Calculated properties

Q: What does HSE06 give for ZrTiPd (space group P4/nmm)?
A: The theoretical VBM–CBM gap is 0.00 eV.

Q: What does PBEsol+D3 give for CaMg2Bi2 (space group P-3m1)?
A: The theoretical VBM–CBM gap is 0.55 eV.

Task: estimate the HSE06+D3 result for AlBrFI (space group R3m) (in the unit cell of ScFBrI).
Answer: theoretical VBM–CBM gap 2.10 eV

Q: What does PBEsol give for Al5Co (space group P4/mmm)?
A: The theoretical VBM–CBM gap is 0.00 eV.

Q: What does HSE06 give for ScCd3AlO6 (space group R3m) (on the lattice of ScZn3AlO6)?
A: The theoretical VBM–CBM gap is 2.54 eV.

Task: estimate the r2SCAN result for Pt2W (space group Cmcm).
Answer: theoretical VBM–CBM gap 0.00 eV

Q: What does r2SCAN+D3(BJ)-ATM+SOC give for BaLaSi2Zn2 (space group P-3m1) ((0001) in-plane biaxial strain of -2%)?
A: The theoretical VBM–CBM gap is 0.00 eV.

Task: estimate the r2SCAN+rVV10 result for Cd3Zn2Sn (space group P4/mmm).
Answer: theoretical VBM–CBM gap 0.00 eV

Task: estimate the HSEsol result for NbNiPt (space group C2/c) (+1.5% biaxial strain in the (001) plane).
Answer: theoretical VBM–CBM gap 0.00 eV

Task: estimate the DSH result for CdHg2Zn2Te5 (space group I-4m2).
Answer: theoretical VBM–CBM gap 1.19 eV

Q: What does HSE06 give for β1-AlCu3 (space group Fm-3m) (uniaxial strain ∥ [001]: -1%)?
A: The theoretical VBM–CBM gap is 0.00 eV.

Task: estimate the r2SCAN result for HgLiRbTe2 (space group Cmme).
Answer: theoretical VBM–CBM gap 1.82 eV

As measured, Al4C3 (R-3m) has a band gap of 2.3 eV (single crystal, optical absorption).
Q: What does r2SCAN+D3(BJ)-ATM give for rhombohedral Al4C3 (space group R-3m)?
A: The theoretical VBM–CBM gap is 1.71 eV.

In experiments on unstrained PtAl (P213), the band gap is 0 eV (a metal, no gap).
Q: What does AM05 give for B20 PtAl (space group P213) (+3.6% uniaxial strain along [111])?
A: The theoretical VBM–CBM gap is 0.00 eV.

Task: estimate the HSE06+D3(BJ) result for S3SeV2 (space group Pm) (remark: doubtful).
Answer: theoretical VBM–CBM gap 0.48 eV

Task: estimate the HSE06 result for Cd2MgSe2Te (space group Immm) (in the unit cell of Pb2MgSe2Te).
Answer: theoretical VBM–CBM gap 0.00 eV

Task: estimate the MS-B86bl result for Ir3Mg (space group Imm2) ((001) in-plane biaxial strain of -1.5%).
Answer: theoretical VBM–CBM gap 0.00 eV

Task: estimate the PBEsol result for Ge6La2NiRh (space group Amm2).
Answer: theoretical VBM–CBM gap 0.00 eV

Q: What does HSE06 give for MgN4Y2Zr (space group I-42m) (in the unit cell of MgIn2ZrN4)?
A: The theoretical VBM–CBM gap is 2.87 eV.

Q: What does DD-RSH-CAM give for ZnCd4SSe4 (space group Imm2)?
A: The theoretical VBM–CBM gap is 1.76 eV.

Task: estimate the r2SCAN result for O6Ra2TiZr (space group Fm-3m).
Answer: theoretical VBM–CBM gap 2.78 eV

Q: What does GAM give for CuHfPt2 (space group P4/mmm)?
A: The theoretical VBM–CBM gap is 0.00 eV.

Task: estimate the HSE06 result for Ag2Bi2SeSF4 (space group Amm2).
Answer: theoretical VBM–CBM gap 3.05 eV

Q: What does DD-r2SCANH give for IrBiS (space group Pca21) (on the lattice of IrSbS)?
A: The theoretical VBM–CBM gap is 1.02 eV.

Task: estimate the PBE0-1/3 result for Sr2PtO4 (space group Cmmm) (on the lattice of Ca2PtO4).
Answer: theoretical VBM–CBM gap 4.13 eV

Task: estimate the SCAN0 result for FO3SeY (space group P2_1/m) (uniaxial strain ∥ [100]: +0.75%).
Answer: theoretical VBM–CBM gap 6.40 eV

When unstrained CuO2Sc (3-layer polytype, R-3m) is measured, the optical gap is 3.88 eV (powder, UV-vis absorption spectra).
Q: What does sX-LDA give for 3R-CuO2Sc (uniaxial strain ∥ [0001]: -2.4%)?
A: The theoretical VBM–CBM gap is 4.02 eV.

Task: estimate the rVV10 result for Ga3InS2Te2 (space group P3m1) (shear strain of +1.12% between the [1-100] and [11-20] directions).
Answer: theoretical VBM–CBM gap 0.00 eV

Q: What does HISS give for AgLaSb (space group I4_1md)?
A: The theoretical VBM–CBM gap is 0.00 eV.

Q: What does TM give for PSc4Se3 (space group Pm-3m) ((111) in-plane biaxial strain of +1%)?
A: The theoretical VBM–CBM gap is 0.00 eV.

Q: What does PBEsol+DMFT give for Ni2P2Sc (space group P-3m1)?
A: The theoretical VBM–CBM gap is 0.00 eV.

Q: What does r2SCAN give for Si4Ta2TiW (space group Pmm2)?
A: The theoretical VBM–CBM gap is 0.00 eV.